Simulation summary

formula, space group, system, theory, atomic volume [Å³/atom], lab value
WCuAl, Fmmm, -, PBEsol, 14.1, -
Ti2Mo2N3, I4/mmm, -, HSE06, 10.5, -
Ta2Co, "I4/mcm, no. 140", -2% biaxial strain in the (110) plane, PET-OMAD-S (machine-learned potential), 14.8, unstrained Ta2Co (I4/mcm): volume = 15.49 Å³/atom (diffraction)
ScAl2CNO, "R-3m, no. 166", +3% uniaxial strain along [11-20], r²SCAN+rVV10, 11.2, -
antifluorite Na2Se, "Fm-3m, no. 225", -, PBEsol, 25.8, volume = 26.31 Å³/atom (diffraction)
YAl2, P6/mmm, -, LDA, 19.9, -
NaGaAs, "C2/m, no. 12", -3% biaxial strain in the (001) plane, B3LYP, 23.6, -
CsKAgSb, "Ama2, no. 40", -, r²SCAN, 38.9, -
ordered Zr0.25Ti1.75N, "Imm2, no. 44", -, r²SCAN, 12.8, -
Ta3Sn, Pm-3n, -, r²SCAN-L, 18.7, volume = 18.36 Å³/atom (diffraction)
Sc6SiGe2Se3, "C2/m, no. 12", -, PBEsol, 20.0, -
AlInGa2As3Sb, Amm2, +4.5% biaxial strain in the (001) plane, HSE06, 27.0, -
CaTiF6, "Fm-3m, no. 225", +1% uniaxial strain along [110], SevenNet-l3i5 (machine-learned potential), 18.1, unstrained CaTiF6 (R-3m): volume = 16.99 Å³/atom (diffraction)
CoMn, "Pm-3m, no. 221", -, r²SCAN, 11.5, -
SiSn, Pmna, -, GFN1-xTB (tight binding), 26.5, -
Ag2CdGeSe2Te2, "C2, no. 5", -, r²SCAN+SOC, 29.2, -
BaZnCd3, "I4mm, no. 107", -, HISS, 27.3, -
CaPtMnSi2, "I-4m2, no. 119", -, MACE-MPA-0 (machine-learned potential), 17.0, -
ordered Ge0.8Sn0.2S0.2Se0.8, "R3m, no. 160", +2.25% uniaxial strain along [1-100], PET-MAD-S 1.6 (machine-learned potential), 24.2, -
WIr2In, "P4/mmm, no. 123", -, OFR2, 15.7, -
ReIr5, "Cmmm, no. 65", +1.5% biaxial strain in the (001) plane, r²SCAN+SOC, 14.5, -
CoNiAg4, "P4/mmm, no. 123", -, PBEsol, 14.6, -
Ti2Au, "I4/mmm, no. 139", -, PBEsol, 16.6, -
Nb3CuAu2Zn6, Cmmm, -3.6% uniaxial strain along [010], HSE06, 15.4, -